First-principles data

| formula | space group | case | method | remark | result | experiment |
|---|---|---|---|---|---|---|
| InAl5As3Sb3 | P3m1 | - | r2SCAN meta-GGA | - | hole effective mass m<sub>h</sub>* harmonically averaged over directions 0.233 m_0 | - |
| Mo2Si2C | P63/mmc | - | HSE06 hybrid DFT | - | computed energy gap 0.00 eV | - |
| trigonal ordered Cd<sub>0.75</sub>Zn<sub>0.25</sub>S<sub>0.75</sub>Te<sub>0.25</sub> | P3m1, no. 156 | biaxially strained by +3% in the (0001) plane | Stillinger-Weber (force field) | - | frequency of the lowest Γ-point optical mode (negative values denote imaginary frequencies) 48.02 1/cm | - |
| cubic perovskite strontium ferrate(IV) | Pm-3m, no. 221 | +4.5% [001] uniaxial strain, lateral dimensions fixed | WC | - | computed energy gap 0.00 eV | SrFeO3 (Pm-3m): band gap = 0.0 eV (film, ellipsometry) |
| MgAg2SnS4 | I-42m | - | r2SCAN meta-GGA | - | E<sub>f</sub> -0.67 eV atom⁻¹ | - |
| orthorhombic TaCoAl | Imma, no. 74 | - | MACE-MPA-0 (machine-learned potential) | without LO-TO splitting | ω<sub>max</sub>(Γ) 438 1/cm | - |
| rhombohedral antimony | - | biaxially strained by +0.5% in the (11-20) plane | DFT-LDA | - | frequency of the lowest Γ-point optical mode (negative values denote imaginary frequencies) 102.1 1/cm | - |
| Sn3Pb2SeTe4 | C2/m | - | HSE06 hybrid DFT | - | hole effective mass m<sub>h</sub>* harmonically averaged over directions 0.069 m_0; Pb<sub>5</sub>SeTe<sub>4</sub>–Sn<sub>5</sub>SeTe<sub>4</sub> mixing energy (C2/m endmembers as reference) 3.620 meV/atom | - |
| SnBi4Se7 | P-3m1 | - | HSE06 hybrid DFT | - | computed smallest valence-to-conduction band gap at the same k-point 0.732 eV | - |
| tetragonal Mg<sub>3</sub>Cu<sub>2</sub>In | P4/mmm, no. 123 | - | MACE-MPA-0 (machine-learned potential) | - | Hill-averaged shear modulus G<sub>H</sub> 23.19 GPa; E<sub>Hill</sub> 60.11 GPa; single-crystal elastic constant C11 77.01 GPa; single-crystal elastic constant C12 38.73 GPa; single-crystal elastic constant C13 38.88 GPa; single-crystal elastic constant C33 58.85 GPa | - |
| tetragonal MnPt<sub>8</sub> | I4/mmm, no. 139 | applied [100]–[001] shear of +6.75% | vdW-DF-cx | - | computed energy gap 0.00 eV | - |
| Sr2CaZn2P4 | C2/m | - | HSE06 hybrid DFT | - | effective mass of electrons 0.46 m_0 | - |
| orthorhombic HfZrCo<sub>2</sub>Zn | Imm2, no. 44 | [010] axis strained uniaxially by +1.5% | DFT (PBEsol) | - | atomic volume 15.2 Å^3/atom | - |
| trigonal Al<sub>6</sub>PAs<sub>4</sub>Sb | P3m1, no. 156 | - | HISS | - | computed smallest valence-to-conduction band gap at the same k-point 1.657 eV; hole effective mass m<sub>h</sub>* harmonically averaged over directions 0.292 m_0 | - |
| orthorhombic ordered Sn<sub>0.5</sub>Si<sub>0.5</sub>O<sub>2</sub> | Pmmm, no. 47 | - | HISS | - | computed energy gap 5.38 eV | - |
| tetragonal AuGaTe<sub>2</sub> | I-42d, no. 122 | - | HSE06 hybrid DFT | doubtful: the gap is so narrow that the bands may be inverted | effective mass of electrons 0.03 m_0 | - |
| monoclinic VSeCl | P2<sub>1</sub>/m, no. 11 | - | optB88-vdW | doubtful: the result may owe much to the strain of another method's geometry | density of electronic states g(E) within roughly 0.4 eV on either side of the Fermi level 0.623 states/eV per atom; spin polarization around the Fermi energy -13.91 %; maximum local spin moment 0.310 μ_B | - |
| Ir4Ni2AlIn5 | I4/mmm | - | DFT (PBEsol) | - | E<sub>f</sub> -0.18 eV atom⁻¹ | - |
| orthorhombic CsAuZnSe<sub>2</sub> | Cmme, no. 67 | applied [001]–[100] shear of +2.25% | HSE06 hybrid DFT | - | computed energy gap 2.72 eV | - |
| WRu3Ge4 | R3 | - | SevenNet-l3i5 (machine-learned potential) | - | frequency of the lowest Γ-point optical mode (negative values denote imaginary frequencies) 79.27 1/cm | - |
| HgZnS2 | Pna21 | -1% biaxial strain in the (001) plane | HSE06 hybrid DFT | - | length of lattice vector a 6.845 Å; lattice parameter b 7.938 Å; c lattice constant 6.606 Å; volumetric mass density 6.108 g/cm3; mean nearest-neighbor separation 2.391 Å; shortest Zn nearest-neighbour distance 2.337 Å | - |
| monoclinic Ga<sub>2</sub>AlAs<sub>2</sub>P | Cm, no. 8 | - | r2SCAN meta-GGA | - | P–neighbour distance averaged over the 4 closest atoms 2.379 Å; As–neighbour distance averaged over the 4 closest atoms 2.448 Å | - |
| orthorhombic SrCdCu<sub>4</sub>O<sub>6</sub> | Pmm2, no. 25 | biaxially strained by +3.6% in the (001) plane | AM05+U | - | computed energy gap 0.00 eV | - |
| KRb₂BP₂ | #139 | - | TASK | - | effective mass of electrons 0.66 m_0 | - |